DFT results

MACE-MPA-0 (machine-learned potential) predicts that CoPtPdMn (space group P4mm, No. 99) (remark: doubtful: it relaxed to a cell whose proportions differ from the given one's by over 8%) has an average volume per atom of 14.0 Å³ per atom.
DFT (PBE) gives InMo₆Se₈ Chevrel phase a DOS within ~0.4 eV of EF of 0.544 states/eV per atom.
r²SCAN+D3(BJ) gives BrF₃ (space group Cmc2₁, No. 36) (+3% strain along [001], no Poisson relaxation) a CBM effective mass of 1.62 mₑ.
DFT (PBE) predicts that Li₃NO₄ (space group Pnma, No. 62) has a B0 of 75 GPa.
DFT-LDA predicts that α-GeTe (space group R3m) has an average volume per atom of 25.7 Å³ per atom. In the lab, GeTe (Fm-3m) shows a volume of 27.27 Å³/atom (diffraction).
rev-vdW-DF2 gives TiZrCl₆ (space group P3̄1m, No. 162) a total magnetic moment per atom of 0.07 μB per atom.
AM05 gives TaSiC2 (space group P3m1) a DOS within ~0.4 eV of EF of 0.313 states/eV per atom.
r²SCANh predicts that InAlO₃ (space group R3c, No. 161) has a calculated energy gap of 3.94 eV.